Formula  Space group  Case  Method  Remark  Calculated smallest direct gap [eV]  observed
SnZrN$_2$Cl$_2$  -  2D sheet, under an in-plane biaxial strain of +2%  HSE06@PBE  -  2.770  -
GeSi$_3$O$_8$  C2/m  -  PBE0  -  6.733  -
GaAl6PAs6  Cm  -  r²SCAN  -  2.008  -
InGaAs2  P3m1  -  PBE0  -  1.139  Ga0.5In0.5As (alloy, F-43m): band gap 0.75 eV
In$_2$BSbAs$_2$  Imm2  (001)-plane biaxial strain: -2.25%  DFT-LDA  -  0.236  -
titanium tin sulfide TiSn$_3$S$_8$  R-3m  uniaxially strained by +3% along [11-20], zero transverse strain  r²SCAN  -  0.758  -
barium titanium tin oxide Ba$_2$TiSnO$_6$  P4/mmm  at the lattice parameters of Sr$_2$TiSnO$_6$  GGA-PBE  -  2.104  -
FeSi-type RuGe  -  (001)-plane biaxial strain: +1.5%  AM05  doubtful: the gap is so narrow that the bands may be crossed or inverted  0.198  unstrained RuGe (B20 cubic, P213): band gap 0.15 eV (ceramic, electrical resistivity)
ZrHfSrBaO$_6$  F-43m  biaxially strained by +2% in the (001) plane, cell otherwise fixed  GGA-PBE  -  3.264  -
SiGe  Pmma  (001)-plane biaxial strain: -0.5%  HSE06@PBE  -  1.183  -
SiO$_2$  P6$_3$22  (0001)-plane biaxial strain: -1.2%  revPBE  -  6.447  unstrained SiO2 (P42/mnm): optical gap 8.75 eV (single crystal, 290 K, optical absorption threshold)
CsCdN3O6  R3  -  PBE0@PBE  -  4.949  -
Cd$_2$Mg$_2$SeTe$_3$  Cm  uniaxially strained by +1.6% along [001], zero transverse strain  HSE06@PBE  -  1.901  -
hafnium zirconium oxide HfZrO$_4$  P2$_1$  (100)-plane biaxial strain: +1.6%  LAK  -  4.404  -
potassium bismuth hafnium oxide KBiHf$_2$O$_6$  Amm2  -  HSE  -  5.341  -
lanthanum tantalum oxide LaTaO$_4$  P-4m2  -  AM05  -  2.540  -
zinc-blende AlP  F-43m  +3.38% shear strain between [110] and [001]  PBE0  -  4.844  unstrained AlP (zincblende, F-43m): smallest direct gap 3.63 eV (4 K, optical)
yttrium scandium nitride YSc$_6$N$_7$  R-3m  (0001)-plane biaxial strain: -1.5%  rSCAN  -  1.035  -
HfSnO4  P4/nbm  -  GLLB-SC  -  5.529  -
Pb$_5$S$_2$Se$_3$  R-3m  -  r²SCAN  -  0.726  -
CdMg3S3Te  P3m1  +2% biaxial strain in the (0001) plane  HSE06@PBE  -  1.875  -
indium aluminum oxide InAlO$_3$  P6$_3$/mmc  at the lattice parameters of InGaO$_3$  GW (G0W0 from PBE)  -  3.813  -
Hf2ZrTiO8  P-4m2  at 6 GPa  PW91  -  2.330  -
zinc-blende AlSb  -  [001] axis strained uniaxially by -1.5%  B3LYP  -  2.904  unstrained AlSb (zincblende, F-43m): smallest direct gap 2.3 eV (295 K, critical point E0, electroreflectance)